| compound | symmetry | case | theory | remark | result | experimental value |
|---|---|---|---|---|---|---|
| rhombohedral GaHgSSe | R3m | in the unit cell of InGaSSe | r2SCAN+D3(BJ) | - | mean density of states in a window of roughly ±0.2 eV centred on EF 0.594 states/eV per atom | - |
| TaNbP4 | Cm | +1.5% uniaxial strain along [100], other dimensions held | WC | - | computed Eg 0.0 eV | - |
| hexagonal lanthana | - | ε_biax = -0.8% in the (0001) plane | PBE | - | atomic volume 17 Å³/atom | unstrained La2O3 (Ia-3): volume 18.62 Å³/atom (diffraction) |
| monoclinic AlGa3In2N6 | Cm | ε_biax = +3% in the (001) plane | revTPSS | - | direction-averaged hole mass mh (harmonic mean) 0.347 m_e | - |
| Rb3MnCo2F9 | P63/mmc | - | PBE+U | - | magnetic moment per atom 0.7 μB/atom | - |
| rhombohedral InAg | R-3m | ε_biax = +3% in the (0001) plane | PBEsol | - | mean density of states in a window of roughly ±0.2 eV centred on EF 0.381 states/eV per atom; direction-averaged in-plane stress σip (positive for tension) 2.529 GPa | - |
| rhombohedral ordered In0.6Ga0.4Sb | R3m | ε_biax = +0.75% in the (0001) plane | PBEsol | - | energy relative to the unstrained structure 0.999 meV per atom; direction-averaged in-plane stress σip (positive for tension) 0.679 GPa | - |
| rhombohedral FeMnO3 | R3c | - | TPSS | not the ground state | magnetic moment per atom 1.5 μB/atom | - |
| PbBrI | - | isolated sheet | r2SCAN | - | CBM effective mass 0.32 m_e | - |
| cubic PtVSi | F-43m | - | SevenNet-l3i5 (machine-learned potential) | - | atomic volume 16 Å³/atom | - |
| ZrVS4 | P-6m2 | +1% biaxial strain in the (0001) plane | PBE | - | mean density of states in a window of roughly ±0.2 eV centred on EF 0.346 states/eV per atom; spin polarisation near the Fermi level -50.77 %; largest on-site spin moment 0.819 Bohr magnetons | - |
| SnMoS2Se2 | P3m1 | +1.5% biaxial strain in the (0001) plane, other dimensions held | r2SCAN+rVV10 | - | computed Eg 0.0 eV | - |
| orthorhombic PdPt3Si4 | Pmc21 | uniaxial strain ε = -0.5% along [100] | PBEsol | - | a 3.555 Å; lattice parameter b 11.93 Å; length of lattice vector c 5.580 Å; crystal density 11.28 g/cm3; mean distance to the closest neighbouring atom 2.425 Å; shortest Pd–neighbor distance in the first coordination shell 2.433 Å | - |
| hexagonal Pb3Pd8Si | P-6m2 | at a pressure of 12 GPa | LDA | - | mean density of states in a window of roughly ±0.4 eV centred on EF 0.429 states/eV per atom | - |
| Hf3W3Zr2C4 | P3m1 | - | SevenNet-l3i5 (machine-learned potential) | - | ΔEf -0.2 eV/atom | - |
| tetragonal Cu2SrS2 | I4/mmm | in the unit cell of BaCu2S2 | PET-OMat-S (machine-learned potential) | - | elastic modulus C44 7.10 GPa; Hill-averaged Poisson ratio 0.355 | - |
| cubic PtCu2Au | F-43m | - | rVV10 | - | atomic volume 15 Å³/atom | - |
| hexagonal NbWS4 | P-6m2 | - | MS2 | - | mean density of states in a window of roughly ±0.2 eV centred on EF 0.447 states/eV per atom | - |
| monoclinic Sn3Zn2O8 | C2/m | - | PBEsol | - | shortest Sn–neighbor distance in the first coordination shell 2.036 Å; longest Sn–neighbour distance in the first coordination sphere 2.131 Å | - |
| L12 PtFe3 | Pm-3m | - | PBE | - | magnetic moment per atom 2.1 μB/atom | saturation moment per atom 2.2 μB (Cu3Au (L1_2) type, ordered, extrapolated to 0 K, magnetization) |
| β-quartz germania | - | - | MS2 | - | CBM effective mass 0.37 m_e | - |
| A15 GaMo3 | - | - | PBEsol | - | mean density of states in a window of roughly ±0.2 eV centred on EF 0.462 states/eV per atom | - |
| InGaSb2 | P3m1 | - | MACE-MPA-0 (machine-learned potential) | - | atomic volume 33 Å³/atom | - |
| HgCd3S2Se2 | Pmm2 | - | r2SCAN+D3(BJ) | doubtful: it includes the strain energy of another functional's geometry | ΔEf -0.6 eV/atom | - |
| zirconium(IV) sulfide | - | isolated sheet, in the unit cell of ZrSe2 | PBE | - | ionization potential (IP) 6.8 eV | - |
| zircon (ZrSiO4) | - | - | PBEsol | - | atomic volume 11 Å³/atom | volume 10.95 Å³/atom (diffraction) |
| wurtzite GaN | P63mc | +3.6% biaxial strain in the (0001) plane, other dimensions held | HSE06@PBE | - | computed lowest direct band-gap energy E_dir 2.296 eV | unstrained GaN (2H, P63mc): band gap 3.4 eV |
| orthorhombic cesium lead tribromide | Amm2 | - | PBE+D3 | doubtful: it includes the strain energy of another functional's geometry | relative energy vs. the Pnma polymorph 7.84 meV per atom | - |
| tetragonal ordered Zr0.5Ti0.5N | P4/mmm | - | revTPSS | - | mean density of states in a window of roughly ±0.2 eV centred on EF 0.420 states/eV per atom; avg. Fermi velocity vF 7.228 10⁵ m/s | - |
| monoclinic Al4GaScN6 | Cm | - | HSE06 | - | computed Eg 4.8 eV | - |
| tetragonal ordered YSc0.5In0.5N2 | I-4m2 | - | PBE | doubtful | ⟨ε∞⟩ 10.18; zero-frequency electronic refractive index (directional average) 3.190 | - |
| monoclinic NiPdTe4 | P2/m | ε_biax = +3% in the (001) plane | MS2 | - | computed Eg 0.0 eV | - |